Simulation summary

1. YTa₃O₉ [Pnma]: TASK calculated E_g 3.79 eV
2. BeMg₃S₄ [I4̄2m], cell parameters taken from BeCd₃S₄: HSE03 calculated E_g 4.07 eV
3. CdZn₄Se₅ [I4̄m2], cell parameters taken from PbZn₄Se₅: TPSSh calculated E_g 1.58 eV [expt.: Cd0.2Zn0.8Se (alloy, zincblende, F-43m): band gap 2.37 eV (film, 300 K, spectroscopic ellipsometry)]
4. LiGaCl₄ (lithium tetrachlorogallate) [I4̄], under 2 GPa: GLLB-SC calculated E_g 7.61 eV
5. SrNiPdGe [P-6m2], on the lattice of SrNiPdSi: DFT (r2SCAN) calculated E_g 0.00 eV
6. Cd₃Mg₂STe₄ [Cm]: DFT (r2SCAN) calculated E_g 1.64 eV
7. SbIr₇ [Fm3̄m]: hybrid DFT (HSE06) calculated E_g 0.00 eV
8. MoAgCl₆ [R3̄], -1% strain applied along the [11̄00] axis: hybrid DFT (HSE06) (remark: doubtful) calculated E_g 0.76 eV
9. Sc₄N₂Te₃ [Pnma], +3% strain applied along the [100] axis: AK13 calculated E_g 1.57 eV
10. WN [Pnma]: rSCAN calculated E_g 0.00 eV
11. MgV₂O₅ [Cmcm], +2.25% [001]/[100] shear strain: GW (G0W0@r²SCAN) calculated E_g 3.14 eV
12. Sc₄TiCd₅ [P4/mmm]: PBEsol+DMFT calculated E_g 0.00 eV
13. Ba2Cl3Br [P-3m1]: SCAN0 calculated E_g 5.97 eV
14. B2 titanium monoaluminide: PBEsol+SOC calculated E_g 0.00 eV [expt.: TiAl (P4/mmm): band gap 0 eV (metallic, no gap)]
15. PbMg₂As₂O₈ [R3̄], cell parameters taken from BaMg₂As₂O₈: DFT (r2SCAN) calculated E_g 3.95 eV
16. Mg₂SnCdTe₄ [C2/m]: DFT (r2SCAN) calculated E_g 0.00 eV